Formula	Symmetry	Case	Theory	Remark	V/N [Å^3/atom]	expt.
intermetallic Nb5Ru	P4/mmm, No. 123	-0.8% axial strain in the [100] direction	r2SCAN	-	17.2	-
ThCr2Si2-type SrCo2Si2	I4/mmm	-	PBEsol	-	15.9	-
ReFe2In	Fm-3m	-	PBEsol	-	13.4	-
ordered In1.5Ga1.5As2Bi	P3m1, No. 156	-	vdW-DF-cx	-	29.4	-
CsKPdC2	P3m1	-	MACE-MPA-0 (machine-learned potential)	-	27.3	-
intermetallic SrMgAl4	P6/mmm, No. 191	-2% axial strain in the [11-20] direction	PBEsol	doubtful: the k-mesh, or the interpolation on it, may be too coarse	21.9	-
ordered PtSe1.5Te0.5	P3m1, No. 156	-	rVV10	-	22.9	-
intermetallic Zr2NbVW2	C2/m, No. 12	-	HSE06	-	18.2	-
intermetallic MgScCo3Ni	R3m, No. 160	-	r2SCAN+rVV10	-	13.2	-
intermetallic CaScCu2Pb2	P-3m1, No. 164	-	LDA	-	20.6	-
Sc3AlN4	Cmmm	-	PET-OMAD-S (machine-learned potential)	-	10.5	-
CoPdAgIn	Pmmm	-	LDA	doubtful: it relaxed to a cell whose proportions differ from the given one's by over 8%	14.8	-
cadmium zinc oxide CdZn2O3	P3m1, No. 156	-	PBEsol	-	13.1	-
ordered Mg1.5Zn0.5YSi2	Fmmm, No. 69	-	LDA	-	18.6	-
tin carbide Sn3C	P63mc, No. 186	-	PET-MAD-S 1.6 (machine-learned potential)	-	24.0	-
cadmium hafnium oxide Cd2HfO4	C2/m, No. 12	(001) biaxial strain, ε = +1.5%	PBEsol	-	13.7	-
BSi2P	I-42d	-1.2% uniaxial strain along [100]	r2SCAN	-	15.1	-
Zr5Zn	P4/mmm	-	MS-PBEl	-	21.7	-
intermetallic PdCu3	R-3m, No. 166	-	HSE06	-	12.8	PdCu3 (P4/mmm): volume 12.50 Å³/atom (diffraction)
intermetallic SrMg3Ag2	P6/mmm, No. 191	-	PBEsol	-	23.5	-
intermetallic SrAgZn2Sn	Imm2, No. 44	-	PET-MAD-S 1.6 (machine-learned potential)	-	22.7	-
ordered In0.5Al0.5P0.75As0.25	R3m, No. 160	(0001) biaxial strain, ε = -1.5%	optB86b-vdW	-	23.3	-
GeSe2	I-42d, No. 122	(110) biaxial strain, ε = -3%	r2SCAN	-	27.4	-
Al2ZnO4 spinel	-	-	r2SCAN	-	9.4	volume 9.44 Å³/atom (diffraction)
CsRb2BiF6	R3	-0.5% biaxial strain in the (0001) plane	PET-MAD-S 1.6 (machine-learned potential)	-	23.4	-
NiSi2	Fm-3m	+2.4% biaxial strain in the (111) plane	r2SCAN+rVV10	-	13.4	unstrained NiSi2 (Fm-3m): volume 13.17 Å³/atom (diffraction)
intermetallic HfV2Pd2	Cmcm, No. 63	-	r2SCAN	-	15.5	-
intermetallic Mo2PtRh	I4/mmm, No. 139	-	MACE-MPA-0 (machine-learned potential)	-	15.1	-
intermetallic Mo4Pt3Ir	Cmm2, No. 35	-	PBEsol	-	14.8	-
Ir2MgAl	P4/mmm	-	BLYP	-	15.0	-
intermetallic La2CoGa	R3m, No. 160	-	PET-OMat-S (machine-learned potential)	-	25.9	-
K2ZnO2	I4/mmm	-	HSE06	-	20.7	-